DFT results

We ran r²SCAN+rVV10 on CdZnSe2 in P-4m2 and found that its calculated least direct gap is 1.30 eV. In the lab, CdZnSe2 (alloy, F-43m) shows a band gap of 2.1 eV (experimental value quoted from Adachi's 2009 compilation).

We ran r²SCAN+rVV10 on a random alloy of (Bi0.75Au0.25)2Se3 in R-3m (remark: Its Au was calculated without spin, though such an ion may have a moment. In our three tests the state with spin was the lower, so these values may be a wrong state's) and found that its mean nearest neighbour distances (Bi–Se) is 2.99 Å and its mean nearest neighbour distances (Au–Se) is 2.79 Å.

We ran HSE06 on an Al-for-Hf substitution in NASICON-type NaHf2(AsO4)3 (remark: further charges may be stable) and found that its transition level above valence band (0/-1) is 0.92 eV and its transition level below conduction band (0/-1) is 5.27 eV.

When the (110) face of Ti5Se4 in I4/m (Se-terminated, with Ti beneath) is calculated with r2SCAN, the surface energy is 0.49 J/m2.

When a neutral missing W atom in TiW3 in P4/mmm (2e site (0, 0.5, 0.5), under W-rich conditions) is calculated with r2SCAN, the unrelaxed formation energy is 3.44 eV and the change of net moment is 0.0 μB.

When the (11-21) face of LaPtIn in P-62m (terminated by half a layer of PtIn, with 2 Pt beneath) is calculated with r2SCAN, the work function is 3.65 eV.

When antisite S on the O sublattice in Sm2Ti2O5S2 in I4/mmm (2a site at (0, 0, 0)) is calculated with HSE06 (remark: 4f levels left out), the transition level above valence band (+2/0) is 0.09 eV and the transition level below conduction band (+2/0) is 1.88 eV.

When the (0001) surface of Zr5C4 in R-3m (ending in Zr over C) is calculated with r2SCAN, the surface energy is 1.34 J/m2.

When the (0001) surface of ZrTiInN in P-3m1 (ending in Ti over N and, on the other side, ending in In over Zr) is calculated with r2SCAN, the mean surface energy is 1.93 J/m² and the mean tensile surface stress averaged over directions is 2.4 N/m.

When antisite C on the Si sublattice paired with a B-for-Si substitution in 3C-silicon carbide in F-43m is calculated with HSE06 (remark: shallow levels aren't counted), the highest stable charge is 1 e and the lowest stable charge is -1 e.

We ran HSE06 on Mn on Er's site in ErPO4 in I41/amd (remark: 4f levels left out) and found that its transition level above valence band (+1/0) is 0.11 eV, its transition level below conduction band (+1/0) is 7.97 eV, its transition level above valence band (0/-1) is 1.33 eV, its transition level below conduction band (0/-1) is 6.75 eV, its transition level above valence band (-1/-3) is 7.88 eV and its transition level below conduction band (-1/-3) is 0.21 eV.

We ran r²SCAN+rVV10 with HSE06 band edges on an interstitial H atom in monoclinic arsenic triselenide and found that its zero phonon line (electron capture at charge 0) is 1.20 eV, its relaxation energy (electron capture at charge 0) is 0.38 eV, its mean phonon energy (electron capture at charge 0) is 60 meV, its classical barrier to nonradiative capture (electron capture at charge 0) is 0.45 eV, its emission peak if radiative (electron capture at charge 0) is 0.82 eV and its emission width at 300 K (electron capture at charge 0) is 0.39 eV.

When the (104) face of Sc4Mg3Hf in P4/mmm (Sc4Mg3Hf-terminated, with Sc4Mg3Hf beneath) is calculated with r2SCAN, the tensile surface stress averaged over directions is 0.6 N/m.

We ran r2SCAN on the (101) face of Fe5Ga2Si in I4/mmm (terminated by half a layer of Fe, with half a layer of Si, half a layer of Fe and Ga beneath) and found that its surface energy is 1.79 J/m2.

We ran r²SCAN with HSE06 band edges on antisite Mg on the Si sublattice in wurtzite-stannite Cu2MgSiS4 (growth conditions most conducive to defect formation) and found that its formation energy with Fermi level in mid gap is 1.18 eV.

When Li on Zn's site next to Mg on Zn's site in InGaZnO4 in P2/m (an ordered alloy) is calculated with r2SCAN, the binding energy (positive if they attract) (Li_Zn(-1) + Mg_Zn(0) → Li_Zn–Mg_Zn(-1)) is 0.03 eV.

We ran HSE06 on a missing O atom in lithium orthoniobate in P2/c (at (x, y, z) = (0.26, 0.14, 0.02), Wyckoff 4g) and found that its transition level above valence band (+2/+1) is 3.85 eV and its transition level below conduction band (+2/+1) is 1.63 eV.

When a missing Al atom paired with a Mg-for-Al substitution in theta-alumina is calculated with r2SCAN (remark: Mg_Al–v_Al can rearrange into a lower defect), the metastable transition level above valence band (0/-1) is -0.03 eV.

We ran r²SCAN with HSE06 band edges on a Sn-for-Bi substitution in YBi(PO4)2 in I-4m2 (remark: further charges may be stable) and found that its emission width at 300 K (electron capture at charge 0) is 0.78 eV.

We ran r2SCAN on the (100) face of L10 NiZn (Zn-terminated, with Ni beneath) and found that its work function is 3.53 eV.

When the (001) face of In2SbAs in I-42d (terminated by half a layer of In, with SbAs beneath) is calculated with r²SCAN+rVV10, the tensile surface stress averaged over directions is 0.5 N/m.

We ran r2SCAN on the (100) face of U4Tc7Si6 in Im-3m (Si-terminated, with U4Tc2 beneath) and found that its work function is 3.74 eV.

When interstitial Ge in CaGeO3 wollastonite in P-1 is calculated with DD-RSH-CAM (remark: further charges may be stable), the transition level above valence band (+4/+2) is 3.15 eV, the transition level below conduction band (+4/+2) is 4.77 eV, the transition level above valence band (+2/0) is 5.61 eV and the transition level below conduction band (+2/0) is 2.31 eV.

When Ca vacancy in rock-salt CaO in Fm-3m is calculated with r²SCAN with HSE06 band edges, the emission width at 300 K (electron capture at charge -1) is 0.58 eV.

When the (0001) face of Cu3VTe3Se in R3m (V-terminated, with 3 Te beneath, from the bulk band edges) is calculated with HSE06, the electron affinity is 3.00 eV.

When the (110) face of Na14LiBa14N6 in Fm-3m (terminated by 2 Ba, with half a layer of Na and 2 Ba beneath) is calculated with r2SCAN, the work function is 2.33 eV.

When the (10-11) face of hexagonal iron monostannide (terminated by half a layer of Fe, with Sn beneath) is calculated with r2SCAN, the tensile surface stress averaged over directions is 1.0 N/m.

We ran r²SCAN+rVV10 with HSE06 band edges on interstitial Sb in Ga4Sb3As in P-43m (remark: further charges may be stable) and found that its unpaired electrons (charge +3) is 0.00, its unpaired electrons (charge 0) is 1 and its unpaired electrons (charge -1) is 0.00.

We ran r²SCAN+rVV10 on a random alloy of Hf0.952Mo0.048S2 in P-3m1 and found that its volume is 22.2 Å³/atom.

When a neutral Pt vacancy in ScPt2In in Fm-3m (Pt-rich) is calculated with r2SCAN, the unrelaxed formation energy is 1.00 eV and the change of net moment is 0.0 μB.

We ran r²SCAN+rVV10 with HSE06 band edges on interstitial P in In4As3P in Pmm2 and found that its transition level above valence band (+1/0) is 0.61 eV and its transition level below conduction band (+1/0) is 0.02 eV.

When a N-for-S substitution in Tl4SiS4 in Cc (lattice site 4a (0.47 0.06 0.62), growth environment most favourable for its incorporation) is calculated with r²SCAN+rVV10 with HSE06 band edges (remark: further charges may be stable), the formation energy with Fermi level in mid gap is 2.40 eV.